Computed values

| Crystal | Space group | System | measured | Functional | Remark | Result |
|---|---|---|---|---|---|---|
| thorium tetraboride | P4/mbm | - | formation enthalpy = -217 kJ/mol (298 K) | r²SCAN | - | energy of formation -0.65 eV/atom |
| Al2BiS4 | P4/nnc | - | - | r²SCAN | - | electronic permittivity 5.72; lowest optical vibration at Γ 38 cm⁻¹; highest vibration at Γ, with the longitudinal shift 528 cm⁻¹; lowest polar vibration 72 cm⁻¹; static birefringence 1.22 |
| Cl6Mg2Ti | Pnnm | - | - | r²SCAN+U+rVV10 | - | shear modulus 24 GPa; Young's modulus 61 GPa |
| AsNi3 | I-4 | - | - | GGA-PBEsol | - | energy of formation -0.22 eV/atom |
| O12Si3W2 | C2/c | - | - | r²SCAN | - | energy of formation -2.65 eV/atom |
| BiCsSn | Cmc21 | - | - | r²SCAN | - | energy of formation -0.39 eV/atom |
| Pb2Sb2O7 | Ima2 | temperature: 300 | - | Boltzmann equation in PET-MAD, on a structure that the potential relaxed and DFT didn't | - | share of the lattice thermal conductivity that is tunnelling between modes at 300 K by the Boltzmann equation in a learned potential 36.98 %; share of the heat-carrying phonons' scattering that is by four-phonon collisions at 300 K by the Boltzmann equation in a learned potential 12.8 %; free path beyond which half of the heat is carried at 300 K by the Boltzmann equation in a learned potential 1.9 nm; lattice thermal conductivity along a at 300 K by the Boltzmann equation in a learned potential 1.55 W/(m K); lattice thermal conductivity along b at 300 K by the Boltzmann equation in a learned potential 1.49 W/(m K); lattice thermal conductivity along c at 300 K by the Boltzmann equation in a learned potential 1.41 W/(m K) |
| Ga2In7Ni9 | P6/mmm | - | - | phonons alone in r²SCAN, at 300 K | - | mean free path of electrons at 300 K in r2SCAN 18.6 nm |
| NaO16ScTi7(010) slab | Pmm2 | - | - | r²SCAN | perhaps lowered by a distortion | surface energy 0.33 J/m2 |
| barium disulfide | P63/mmc | - | BaS2 (C2/c): volume = 29.04 Å³/atom (diffraction) | HSE06+D3 | - | volume 32.6 Å³/atom |
| BrO4ThV | P-1 | - | - | r²SCAN+rVV10 | - | volume 17.6 Å³/atom |
| NaNbSe2 | P63/mmc | - | - | r²SCAN+rVV10 | - | net moment 0.00 μB/atom |
| HfOBr2 | Immm | - | - | r²SCAN | - | electronic permittivity 3.90; lowest optical vibration at Γ -80 cm⁻¹; highest vibration at Γ, with the longitudinal shift 788 cm⁻¹ |
| AgIr3O8 | Immm | - | - | r²SCAN | - | net moment 0.00 μB/atom |
| Be2ScTaO6 | R-3 | - | - | r²SCAN | - | share of the positive part of the expansion at 300 K that modes with a negative Grüneisen parameter cancel, by r2SCAN 1 %; mean linear thermal expansion at 300 K in the full quasi-harmonic approximation by r2SCAN 3.7 10⁻⁶/K |
| NbNi8Ta(121) slab | P4/m | spin polarisation off | - | r²SCAN | - | surface energy 2.32 J/m2 |
| Ba3In2Lu2O9 | R3 | - | - | r²SCAN | - | density 7.49 g/cm³; energy above competing phases -4 meV/atom; cohesive energy 5.70 eV/atom |
| InSbSe | P2/m | wavelength: 980, thickness: 1000, diameter: 20, bias: 1, gap: HSE06, bands: hse06 | - | a photodiode's simulation (drift-diffusion, with HSE06's gap and carriers and r²SCAN+rVV10's spectrum) | - | photodiode bandwidth 8.58 GHz; quantum efficiency at 980 nm 97 %; bandwidth-efficiency product 8.30 GHz; saturation current density 608.7 A/cm² |
| O5SiV2 | Fddd | - | - | r²SCAN | - | bulk modulus 201 GPa |
| Ba3Ta5O15 | P4/mbm | - | - | r²SCAN | - | net moment 0.00 μB/atom |
| zirconium nitride | P63/mmc | - | ZrN (Fm-3m): formation enthalpy = -365.3 kJ/mol, or -1.8928 eV/atom (298.15 K) | r²SCAN | - | energy of formation -1.89 eV/atom |
| Ti2Nb5B | Cmcm | - | - | r²SCAN | - | density 7.37 g/cm³; energy above competing phases 44 meV/atom; cohesive energy 6.15 eV/atom; states at Fermi level 1.28 per eV per atom |
| nickel orthotitanate | Fd-3m | temperature: 300 | - | Boltzmann equation in r²SCAN+U | - | mean width of the phonons, as a share of their frequency, at 300 K by the Boltzmann equation in r2SCAN+U 1.26 %; share of the lattice thermal conductivity that is tunnelling between modes at 300 K by the Boltzmann equation in r2SCAN+U 2.32 % |
| Be4Fe5OsSi6(114) slab | P4/mmm | spin polarisation off | - | GGA-PBEsol | - | work function 4.90 eV |